Co7Ge2 [Cmcm] was studied in r2SCAN meta-GGA, where its maximum magnetic moment on an individual atom equals 1.65 Bohr magnetons, its μ_0M_s equals 1.22 T, its absolute DOS spin polarization at EF equals 50 % and its energy by which FM order is favored over the best competing order equals 34 meV per magnetic atom. Ni₄O₆Zn [#63] was studied in r2SCAN meta-GGA, where its maximum magnetic moment on an individual atom equals 1.59 Bohr magnetons, its μ_0M_s equals 0.00 T, its absolute DOS spin polarization at EF equals 0.00 % and its energy by which FM order is favored over the best competing order equals -55 meV per magnetic atom. F₈NbNi [#2] was studied in r2SCAN+rVV10 (remark: the magnetic order is undecided), where its maximum magnetic moment on an individual atom equals 1.61 Bohr magnetons, its μ_0M_s equals 0.09 T and its energy by which FM order is favored over the best competing order equals 0.0 meV per magnetic atom. Within r2SCAN meta-GGA, Co₃Fe₂GaNiSi [#31] is found to have a maximum magnetic moment on an individual atom of 3.10 Bohr magnetons, a μ_0M_s of 1.46 T, an absolute DOS spin polarization at EF of 40 % and an energy by which FM order is favored over the best competing order of 19 meV per magnetic atom. IrSn2 [Im-3m] was studied in r2SCAN meta-GGA (remark: the magnetic order is undecided), where its maximum magnetic moment on an individual atom equals 0.29 Bohr magnetons, its μ_0M_s equals 0.00 T, its absolute DOS spin polarization at EF equals 0.00 % and its energy by which FM order is favored over the best competing order equals -1.3 meV per magnetic atom. Au₂Co₁₈Cu₈IrNi₁₄ [#166] was studied in r2SCAN meta-GGA (remark: the magnetic order is undecided), where its maximum magnetic moment on an individual atom equals 2.00 Bohr magnetons, its μ_0M_s equals 1.02 T, its absolute DOS spin polarization at EF equals 55 % and its energy by which FM order is favored over the best competing order equals 0.0 meV per magnetic atom. Within r2SCAN meta-GGA, Ag₂MgO₂ [#164] (remark: the magnetic order is undecided) is found to have a maximum magnetic moment on an individual atom of 0.34 Bohr magnetons, a μ_0M_s of 0.15 T, an absolute DOS spin polarization at EF of 79 % and an energy by which FM order is favored over the best competing order of 4 meV per magnetic atom. C₅HfTa₂Yb₂ [#166] was studied in r2SCAN meta-GGA (remark: the magnetic order is undecided), where its maximum magnetic moment on an individual atom equals 0.65 Bohr magnetons, its μ_0M_s equals 0.00 T, its absolute DOS spin polarization at EF equals 0.00 % and its energy by which FM order is favored over the best competing order equals -4 meV per magnetic atom. Within r2SCAN meta-GGA, CeZrAs2 [R-3m] (remark: the magnetic order is undecided) is found to have a maximum magnetic moment on an individual atom of 0.91 Bohr magnetons, a μ_0M_s of 0.12 T, an absolute DOS spin polarization at EF of 37 % and an energy by which FM order is favored over the best competing order of 2 meV per magnetic atom. Within r2SCAN meta-GGA, Fe3GaB4 [Pmmm] is found to have a maximum magnetic moment on an individual atom of 2.30 Bohr magnetons, a μ_0M_s of 0.92 T, an absolute DOS spin polarization at EF of 2 % and an energy by which FM order is favored over the best competing order of 18 meV per magnetic atom. Within r2SCAN meta-GGA, NFO (NiFe₂O₄) [#122] (remark: the magnetic order is undecided) is found to have a maximum magnetic moment on an individual atom of 3.80 Bohr magnetons, a μ_0M_s of 0.33 T and an energy by which FM order is favored over the best competing order of -300 meV per magnetic atom. When NiFe2O4 (Fd-3m) is measured, the ordered moment is 4.73 μB (for Fe, octahedral site, neutron diffraction). When NiFe2O4 (trevorite, Fd-3m) is measured, the saturation magnetisation is 0.339 T. O₁₃Si₄V₄ [#2] was studied in r2SCAN+U, where its maximum magnetic moment on an individual atom equals 2.21 Bohr magnetons, its μ_0M_s equals 0.00 T and its energy by which FM order is favored over the best competing order equals -10 meV per magnetic atom. Rb6Fe6SnSi17O48 [P1] was studied in r2SCAN+U (remark: the magnetic order is undecided), where its maximum magnetic moment on an individual atom equals 3.86 Bohr magnetons, its μ_0M_s equals 0.00 T and its energy by which FM order is favored over the best competing order equals -6 meV per magnetic atom. Co₂H [#60] was studied in r2SCAN meta-GGA, where its maximum magnetic moment on an individual atom equals 1.68 Bohr magnetons, its μ_0M_s equals 1.65 T, its absolute DOS spin polarization at EF equals 65 % and its energy by which FM order is favored over the best competing order equals 146 meV per magnetic atom. Within r2SCAN meta-GGA, As₂Fe₄Si [#140] is found to have a maximum magnetic moment on an individual atom of 2.39 Bohr magnetons, a μ_0M_s of 1.11 T, an absolute DOS spin polarization at EF of 53 % and an energy by which FM order is favored over the best competing order of 21.3 meV per magnetic atom. PdSnU [#216] was studied in r2SCAN meta-GGA, where its maximum magnetic moment on an individual atom equals 2.29 Bohr magnetons, its μ_0M_s equals 0.00 T, its absolute DOS spin polarization at EF equals 0.00 % and its energy by which FM order is favored over the best competing order equals -47 meV per magnetic atom. When PdSnU (antiferromagnetic phase, P63mc) is measured, the ordered moment is 2 μB (for U).